PBEsol run on half-Heusler PtSbY, ε_biax = +2% in the (001) plane finished: minimum optical phonon frequency ω_min at the Γ point (imaginary modes negative) = 121.9 1/cm
PBEsol run on AlGaIn2S6 [P1] (remark: doubtful) finished: hole eff. mass (directional harmonic avg.) = 0.767 m_e
PBEsol run on LuTe [P-6m2] finished: mean atomic volume = 26.6 Å3/atom; vs measured: LuTe (Fm-3m): volume 26.48 Å³/atom (diffraction)
GLLB-SC run on baddeleyite-type NOTa, -3.6% uniaxial strain parallel to [001] finished: effective mass of electrons = 1.03 m_e
PET-OMat-S (machine-learned potential) run on PtRu4 [I4/mmm] finished: minimum optical phonon frequency ω_min at the Γ point (imaginary modes negative) = 91.69 1/cm
r2SCAN+rVV10 run on IrMoO9W [P4mm] (remark: doubtful: it includes the strain energy of another functional's geometry) finished: E_form = -1.58 eV atom⁻¹
r2SCAN run on CdI2-type Br2Fe finished: net spin moment = 0.00 μB per atom; vs measured: saturation moment per atom 1.416 μB (in a saturating field, 4.2 K, magnetization above the metamagnetic transition at 3.15 T)
MS2 run on layered rock-salt InNaO2 (remark: doubtful: it includes the strain energy of another functional's geometry) finished: E_form = -1.69 eV atom⁻¹